Ba-122 (BaFe$_{2}$As$_{2}$) | SevenNet-l3i5 (machine-learned potential) | volume: 20.1 Å³ per atom; vs experiment: volume = 20.43 Å³/atom (293 K, diffraction)
cubic Sc$_{3}$AlN$_{4}$ (Pm-3m) | SevenNet-0 (machine-learned potential) | volume: 10.8 Å³ per atom